Volume, by material and method

SbF4 (P21/c). Calculations give 15.09 Å³/atom with r²SCAN+rVV10. Measurements give 15.59 Å³/atom (diffraction).

YNi2Si2 (I4/mmm). Calculations give 14.62 Å³/atom with OFR2, 14.56 Å³/atom with GGA-PBEsol, 14.79 Å³/atom with r2SCAN meta-GGA, 14.83 Å³/atom with rev-vdW-DF2, 14.23 Å³/atom with LDA+U, 14.17 Å³/atom with DFT-LDA, 14.75 Å³/atom with HSE06 hybrid DFT and 15.05 Å³/atom with GGA-PBE. In the lab it is 14.97 Å³/atom (diffraction).

CaNi12B6 (R-3m). Calculations give 10.13 Å³/atom with GGA-PBE and 9.94 Å³/atom with r2SCAN meta-GGA. In the lab it is 10.22 Å³/atom (diffraction).

NaSrAs (P-62m). Calculations give 26.88 Å³/atom with AFQMC on the volume (with the RPA's size correction and r²SCAN+rVV10's curve), 27.56 Å³/atom with GGA-PBE, 27.05 Å³/atom with r2SCAN meta-GGA, 26.5 Å³/atom with GGA-PBEsol, 27.4 Å³/atom with MACE-MPA-0 (machine-learned potential), 27.09 Å³/atom with HSE06 hybrid DFT, 27.13 Å³/atom with rev-vdW-DF2 and 27.04 Å³/atom with PET-MAD-S 1.6 (machine-learned potential). Measurements give 27.04 Å³/atom (diffraction).

Ca2Co2O5 (Pbcm). Calculations give 11.88 Å³/atom with r²SCAN+U. Experiment gives 11.94 Å³/atom (100 K, diffraction) and 12.01 Å³/atom (300 K, diffraction).

alpha-quartz GeO2. Calculations give 13.62 Å³/atom with GGA-PBEsol, 14.06 Å³/atom with PBE0, 13.59 Å³/atom with r2SCAN meta-GGA, 14.37 Å³/atom with MACE-MPA-0 (machine-learned potential), 14.07 Å³/atom with HSE06 hybrid DFT, 13.08 Å³/atom with PET-OMAD-S+D3(BJ) (machine-learned potential), 13.54 Å³/atom with PET-OMATPES (a learned potential that was trained on r²SCAN), at its own relaxed structure and not DFT's and 14.37 Å³/atom with GGA-PBE. Experiment gives 13.54 Å³/atom (298 K, diffraction).

C2H14N2O16P4Sc2 (P2/c). Calculations give 9.13 Å³/atom with r²SCAN+rVV10. Measurements give 9.23 Å³/atom (173 K, diffraction).

CsMnInTe3 (C2/c). Calculations give 38.67 Å³/atom with r²SCAN+rVV10. Measurements give 38.62 Å³/atom (293 K, diffraction).

TcBr3 (Pmmn). Calculations give 27.28 Å³/atom with r²SCAN+rVV10. Measurements give 26.39 Å³/atom (149 K, diffraction).

monoclinic TaS3 (P21/m). Calculations give 18.74 Å³/atom with r²SCAN+rVV10 and 18.48 Å³/atom with vdW-DF3-opt2. In the lab it is 18.56 Å³/atom (diffraction) and 18.55 Å³/atom (293 K, diffraction).

Nd3MnBi5 (P63/mcm). Calculations give 28.67 Å³/atom with r²SCAN+rVV10, 27.67 Å³/atom with GGA-PBEsol and 29.34 Å³/atom with GGA-PBE. In the lab it is 28.09 Å³/atom (193 K, diffraction).

BeCl2 (I41/acd). Calculations give 20.64 Å³/atom with r²SCAN+rVV10 and 22.08 Å³/atom with r2SCAN meta-GGA. In the lab it is 21.09 Å³/atom (diffraction).